tetragonal LuNi2Si2 (space group I4/mmm) | LDA | mean density of states in a window of roughly ±0.2 eV centred on E_F: 0.605 states/eV per atom
trigonal SrAlSiH (space group P3m1) | PET-OMAD-S (machine-learned potential) | elastic constant C44: 43.62 GPa | VRH Poisson's ratio: 0.192 | isotropic aggregate V_P: 5.714 km/s | polycrystalline shear wave velocity: 3.529 km/s | Debye temperature from elastic constants: 439.2 K
w-BN | PET-OMAD-S (machine-learned potential) | K_0: 365 GPa [observed: bulk modulus 400 GPa (wurtzite, 300 K)]
tetragonal Mg2SeS (space group P4/mmm) | PBEsol | polycrystalline shear wave velocity: 3.733 km/s | Debye temperature from elastic constants: 462.4 K
cubic BAs (space group F-43m), +3% (001) biaxial strain, out-of-plane dimension fixed | GFN1-xTB (tight binding) | directionally averaged hole effective mass (harmonic mean): 0.192 mₑ | total energy per atom referenced to zero strain: 25.65 meV per atom | half-trace of the in-plane stress tensor (compression negative): 9.764 GPa
cubic Pb (space group Fm-3m) | PBEsol | density ρ: 11.47 g/cm³ | nearest-neighbor distance averaged over all atoms: 3.487 Å | lattice constant a: 4.932 Å | ⟨d⟩ from the Pb site to its 12 NNs: 3.487 Å [observed: density 11.34 g/cm³ (at STP), a = 4.93 Å (fcc, 298 K)]
rhombohedral BaTiO3 (space group R3m) | HSE06 | calculated bandgap energy: 3.7 eV [observed: BaTiO3 (perovskite, P4mm): band gap 3.3 eV (approximate)]
zinc-blende CdTe, +2% (001) biaxial strain, out-of-plane dimension fixed | LAK | total energy per atom referenced to zero strain: 6.832 meV per atom | half-trace of the in-plane stress tensor (compression negative): 1.462 GPa
beta-tin Si | r2SCAN | density ρ: 3.053 g/cm³ | nearest-neighbor distance averaged over all atoms: 2.477 Å | lattice constant a: 4.769 Å | c: 2.686 Å | closest interatomic contact involving silicon: 2.477 Å [observed: Si (diamond, Fd-3m): density 2.329 g/cm³ (300 K)]
monoclinic TlBiTeSe (space group C2/m) | PBEsol | K_0: 38 GPa
LiGa (space group Fd-3m) | r2SCAN | modulus of rigidity (Hill average): 38.88 GPa | aggregate Young's modulus Y (VRH): 92.84 GPa | elastic constant C11: 80.62 GPa | elastic constant C12: 35.55 GPa | elastic constant C44: 56.01 GPa | ⟨ρλ⟩ (orientational average): 79.17 10⁻¹⁶ Ω m²
LiPN2 (space group I-42d) | PBEsol | enthalpy of formation: -1.0 eV per atom
rhombohedral ScGaPAs (space group R3m) | PBEsol (remark: doubtful) | mean clamped-ion dielectric constant: 11.54 | mean long-wavelength refractive index: 3.397
CaF2-type PtGa2, -1% isotropic strain within the (110) plane | PET-MAD-S 1.6 (machine-learned potential) | total energy per atom referenced to zero strain: 0.664 meV per atom | half-trace of the in-plane stress tensor (compression negative): -0.728 GPa
fluorite-type LaH2, -1% isotropic strain within the (001) plane | PET-MAD-S 1.6 (machine-learned potential) | total energy per atom referenced to zero strain: 0.932 meV per atom | half-trace of the in-plane stress tensor (compression negative): -0.938 GPa
tetragonal In2BP3 (space group I-4m2) | PET-OMat-S (machine-learned potential) | elastic constant C44: 45.29 GPa | VRH Poisson's ratio: 0.292 | H_V (empirical estimate): 5.751 GPa | isotropic aggregate V_P: 5.395 km/s | polycrystalline shear wave velocity: 2.922 km/s | Debye temperature from elastic constants: 353.7 K
CaGaSiH (space group P3m1), on the lattice of SrGaSiH | HSE06 | calculated bandgap energy: 0.8 eV
LiOsO3 (space group R3c), on the lattice of LiNbO3 | LDA | mean density of states in a window of roughly ±0.2 eV centred on E_F: 0.645 states/eV per atom
alpha-Sn (space group Fd-3m), +0.75% biaxial strain in the (110) plane | r2SCAN | density ρ: 5.509 g/cm³ | nearest-neighbor distance averaged over all atoms: 2.850 Å | shortest center-to-vertex distance in the Sn coordination polyhedron: 2.850 Å | first-shell Sn bond distance (max.): 2.858 Å | strain perpendicular to the (110) plane: -0.470 % [observed: unstrained Sn (grey, Fd-3m): density 5770 kg/m³ (298 K)]
rhombohedral Al4C3 (space group R-3m), under uniaxial strain of +2.4% in the [0001] direction | LDA | total energy per atom referenced to zero strain: 7.133 meV per atom | axial stress under uniaxial loading (tensile positive): 8.335 GPa
T2-MgAl2C2 | PET-OMat-S (machine-learned potential) | average lattice thermal conductivity at 300 K: 17.59 W/mK | lattice contribution to the thermal conductivity normal to the c axis at 300 K: 19.27 W/mK | c-axis lattice thermal conductivity at 300 K: 14.24 W/mK | mean κ_lat of the monoisotopic crystal at T = 300 K: 18.10 W/mK
tetragonal Ag2CuAl (space group I-4m2) | PET-MAD-S 1.6 (machine-learned potential) | enthalpy of formation: 0.0 eV per atom
tetragonal CsNaS (space group P4/nmm) | LDA | V/N: 28 Å3/atom [observed: volume 30.43 Å³/atom (diffraction)]
L12 Ti3Al | LAK | mean density of states in a window of roughly ±0.4 eV centred on E_F: 1.126 states/eV per atom | mixing energy relative to Al and Ti in the Fm-3m structure: -311.4 meV per atom